First-principles data

ordered Cd0.2Zn0.8S0.4Se0.6 (space group Imm2) (under biaxial strain of -1% in the (100) plane) was studied in revTPSS, where its computed bandgap energy equals 1.43 eV. GeHgSe (space group P2_1/m) was studied in DFT (LDA), where its computed bandgap energy equals 0.00 eV. A sheet of BiSbTe3 (ε = +4% along the shortest lattice translation, zero transverse strain) was studied in PBEsol+D3(BJ), where its computed bandgap energy equals 0.50 eV. Within hybrid DFT (HSE06), Mo3S4 (molybdenum sulfide) (space group R-3) (applied [11-20]–[0001] shear of +3%) is found to have a computed bandgap energy of 0.00 eV. As measured, unstrained Mo3S4 (Mo6PbS8 type, R-3) has a band gap of 0 eV (a metal, no gap). intermetallic CoNi12Cu3 (space group P4/mmm) was studied in r2SCAN+rVV10, where its computed bandgap energy equals 0.00 eV. Cu2ZnGaTe4 (copper zinc gallium telluride) (space group I-4) (uniaxially strained by +0.5% along [100]) was studied in hybrid DFT (HSE06), where its computed bandgap energy equals 0.00 eV. intermetallic Hg2Pt2Ga (space group Immm) was studied in mBEEF, where its computed bandgap energy equals 0.00 eV. Ti2SnPtS8 (space group P2/m) (on the lattice of Ti2SnPtSe8) was studied in rev-vdW-DF2, where its computed bandgap energy equals 0.00 eV. ZnIrF6 (space group R-3) was studied in hybrid DFT (HSE06), where its computed bandgap energy equals 2.06 eV. Within DFT (LDA), spinel trizirconium tetranitride is found to have a computed bandgap energy of 0.46 eV. In experiments on Zr3N4 (phase not stated), the band gap is 2.2 eV (approximate value). Within DFT (r2SCAN), intermetallic Ti3Pt4 (space group I4/mmm) (at the lattice parameters of Ti3Cu4) is found to have a computed bandgap energy of 0.00 eV. Within hybrid DFT (HSE06), intermetallic La2YNi9 (space group R-3m) (applied [0001]–[1-100] shear of +3.38%) is found to have a computed bandgap energy of 0.00 eV. Ta2Se5 (space group C2/c) was studied in evGW0@r2SCAN (remark: doubtful), where its computed bandgap energy equals 0.52 eV. Within DFT-PBEsol, BaIO6Rh (space group P312) (remark: doubtful: two programs disagree under PBEsol) is found to have a computed bandgap energy of 0.93 eV. hexagonal soda ash (under biaxial strain of -1.5% in the (0001) plane) was studied in GW (G0W0@PBE), where its computed bandgap energy equals 5.92 eV. Within hybrid DFT (HSE06), Ag3Sc3Se4Te2 (space group C2/m) is found to have a computed bandgap energy of 1.30 eV. Within TPSSh, O6SeY2 (space group I-42m) ((110) biaxial strain, ε∥ = -3%, ε⊥ = 0) is found to have a computed bandgap energy of 4.99 eV. Within evGW0@r2SCAN, LiSr2AgP2 (lithium strontium silver phosphide) (space group Pmma) is found to have a computed bandgap energy of 0.97 eV. Within OFR2, Pb3Cu2Zn2P4 (lead copper zinc phosphide) (space group P-3m1) is found to have a computed bandgap energy of 0.00 eV. CoZrO3 (cobalt zirconium oxide) (space group R-3) was studied in vdW-DF-cx+U, where its computed bandgap energy equals 3.37 eV. TiAlN2 (titanium aluminum nitride) (space group P3m1) was studied in hybrid DFT (HSE06), where its computed bandgap energy equals 0.00 eV. Within DFT-PBEsol, WCo3Si5 (space group I-4m2) (+1.6% biaxial strain in the (001) plane, other dimensions held) is found to have a computed bandgap energy of 0.00 eV. Within HSE06+D3, xenon (space group P6_3/mmc) (pressure: 4 GPa) is found to have a computed bandgap energy of 7.69 eV. Measurements on Xe (Fm-3m) at ambient pressure find an optical gap of 8.37 eV (n=1 exciton in vacuum-ultraviolet absorption). Ti2S2TeSe (space group Pmc21) was studied in vdW-DF-C09, where its computed bandgap energy equals 0.00 eV.